1. As2OSe2 [P21]: HSE06+D3(BJ) volume 20.6 Å³/atom
2. CrMo3 [Immm], +2% (001) biaxial strain, out-of-plane dimension fixed: r2SCAN mean distance to the nearest neighbour 2.677 Å, shortest distance from Mo to its first shell of neighbours 2.669 Å, longest distance from Mo to its first shell of neighbours 2.727 Å
3. IrPtSi [F-43m]: PET-OMAD-S (machine-learned potential) volume 14.7 Å³/atom
4. CdO8Sn3Zn [Cm], uniaxially strained by +1.5% along [010]: r2SCAN static permittivity 11.2
5. Br4CdCl2IrRb [C2]: PBEsol volume 32.2 Å³/atom
6. BAl2P2Sb [P3m1]: PBEsol hole mass (harmonic mean over directions) 0.271 m_e, shear modulus (Hill average) 53.12 GPa, Young's modulus (Hill average) 133.0 GPa, elastic constant C11 169.1 GPa, elastic constant C12 50.10 GPa
7. Bi2EuNa3S6 [C2/m]: PBEsol mean distance from Eu to its 6 nearest neighbours 2.807 Å, mean distance from Bi to its 6 nearest neighbours 2.803 Å
8. Ba2GeO4 [I4/mmm], uniaxially strained by +2% along [001]: PBEsol lowest optical phonon at the zone centre (negative if imaginary) 100.1 cm⁻¹
9. Mo5Ru3 [P4/mmm], with the lattice vectors of Ta5Ru3: r2SCAN mean distance to the nearest neighbour 2.710 Å, mean distance from the Mo site to its first shell of neighbours 2.919 Å
10. CaLi2Na2P2 [R-3m]: r2SCAN lowest optical phonon at the zone centre (negative if imaginary) 133.5 cm⁻¹, mean electronic relative permittivity 6.516, long-wavelength refractive index (mean over directions) 2.553
11. CuTiZn [P4mm], with the lattice vectors of TiRhZn: r²SCAN+rVV10 net moment 0.29 μB/atom
12. CHf2N3Zr2 [P4/mmm]: PBEsol volume 11.8 Å³/atom
13. La4GeP [P4/mmm]: SCAN (remark: doubtful: it includes the strain energy of another functional's geometry) energy of formation -0.87 eV/atom
14. PtRuW [P4/nmm], with the lattice vectors of WPtCu: r2SCAN phonon-limited resistivity at 300 K 18.8 μΩ cm
15. post-perovskite MgO3Si, uniaxially strained by -1% along [010]: r²SCAN+D4 energy relative to the unstrained cell 1.064 meV/atom, uniaxial stress, positive in tension -4.234 GPa
16. CZnZr2 [R-3m]: PBEsol lowest optical phonon at the zone centre (negative if imaginary) 118.7 cm⁻¹, resistivity from phonons at 300 K (in the basal plane) 17.58 μΩ cm, resistivity from phonons at 300 K (along c) 39.88 μΩ cm, electron-phonon coupling constant λ 0.252, electrons' mean free path at 300 K 9.289 nm
17. AsAuO4 [C2/c]: DSH+SOC theoretical smallest direct gap 5.513 eV
18. cinnabar (HgS) [P3221], +1.5% uniaxial strain along [0001], other dimensions held: rev-vdW-DF2 energy relative to the unstrained cell 0.683 meV/atom, uniaxial stress, positive in tension 0.673 GPa
19. AlGaIn2Sb4 [Pmm2]: PET-MAD-S 1.6 (machine-learned potential) volume 32.0 Å³/atom
20. Al2InSe3 [C2/m]: r²SCAN+D3(BJ) lowest optical phonon at the zone centre (negative if imaginary) 48.27 cm⁻¹
21. CoZn2Zr3 [P4/mmm]: PBEsol (remark: not the ground state; doubtful) bulk modulus 131 GPa
22. Ba2PdSr3 [Immm], (001) in-plane biaxial strain of -2.4%: PBEsol volume 45.8 Å³/atom
23. Ba2LaO6Ta [Fm-3m]: HSE06 theoretical smallest direct gap 4.989 eV
24. NbZn2 [P6/mmm]: MS-PBEl volume 15.2 Å³/atom; vs expt.: NbZn2 (P63/mmc): volume = 15.02 Å³/atom (diffraction)